First-principles data

Calculations on a two-dimensional crystal of tin carbide SnC with PBE+D3(BJ) yield a mean in-plane Young's modulus of the sheet of 99.75 N/m. With HSE06@PBE, we obtain for the gallium aluminum oxide GaAl3O6 (space group R3) a theoretical widest gap near the Fermi level of 6.313 eV and a theoretical gap between filled and empty levels of 6.313 eV. When GaAl3O6 (alloy, R-3c) is measured, the band gap is 7.88 eV (film, XPS energy-loss onset). Calculations on a (001)-oriented surface of rock salt CsI (slab thickness = 3.8 Å) with r²SCAN yield a theoretical band gap of 4.6 eV. When bulk CsI (B2 (CsCl-type), Pm-3m) is measured, the band gap is 6.3 eV. With GGA-PBE, we obtain for a (010)-oriented surface of PtCuSn2 intermetallic (space group Pnnm) (slab thickness = 7.0 Å) a work function of 4.1 eV. Calculations on PtCu2 intermetallic (space group P-3m1) with EAM (force field) yield a volume of 12 Å³ per atom. Calculations on the (100) surface of CsRbSe (space group P4/nmm) (8.6 Å film) with GGA-PBEsol yield an electron affinity of 1.8 eV. Calculations on the nickel cobalt silicide NiCo2Si6 (space group Immm) with GGA-PBEsol yield a density of states within about 0.4 eV of the Fermi level of 0.230 states/eV per atom. With r²SCAN, we obtain for a Zn dopant on a B site (next to 2 P and 2 Sb) in AlB3P2Sb2 (space group Cmm2, orthorhombic) (1/12 substitution) a lattice constant a of 7.204 Å, a lattice constant b of 7.391 Å, a lattice constant c of 5.244 Å, a mean distance from the doped site to its 4 nearest neighbours of 2.454 Å and a change in volume per atom of 2.325 %. With GGA-PBE, we obtain for LiAgAu2 (space group F222) a density of states within about 0.4 eV of the Fermi level of 0.266 states/eV per atom and an energy of mixing from LiAg3 and LiAu3 in the I4/mmm structure of -30.81 meV/atom. With r²SCAN+D3(BJ)-ATM, we obtain for a neutral carbon interstitial (C(i)) in Ti6CN5 (space group P-1) (24-atom host supercell, chemical potentials taken from the elemental phases) (remark: doubtful: it includes the strain energy of another functional's geometry) a defect formation energy of 6.0 eV. With r²SCAN, we obtain for V substituting for Ta in TaIrO4 (space group Pmn21) (1 in 4) a substitution energy of -0.1 eV. With r²SCAN, we obtain for BP (space group P63/mmc) (remark: doubtful: the gap is so narrow that the bands may be crossed or inverted) a theoretical smallest direct gap of 0.218 eV. Measurements on BP (F-43m) find a smallest direct gap of 4.25 eV (film, photo- and electroreflectance). Calculations on a thin film exposing the (010) face of cobalt platinum silicide CoPtSi2 (thickness ≈ 12 Å, indices referred to the ordered cell, Pd substituted for the outermost Pt) with GGA-PBEsol yield a mean distance to the nearest neighbour of 2.286 Å, a height between the outermost atoms of 10.60 Å and a distance from a replaced site to the nearest atom of the rest of the film of 2.351 Å. With CHGNet 0.3.0 (machine-learned potential), we obtain for a (010)-oriented surface of cadmium tantalum vanadium oxide CdTaVO6 (space group Cm) (slab thickness = 5.5 Å) a surface energy of 0.5 J/m². With Stillinger-Weber (force field), we obtain for Cd2SeS (space group P-4m2) a highest zone-centre vibration of the computed cell of 368.1 cm⁻¹ and an energy of mixing from CdS and CdSe in the F-43m structure of 5.056 meV/atom. With PET-MAD-S 1.6 (machine-learned potential), we obtain for HfSnC2 (space group Cm) an energy of formation of 0.1 eV per atom.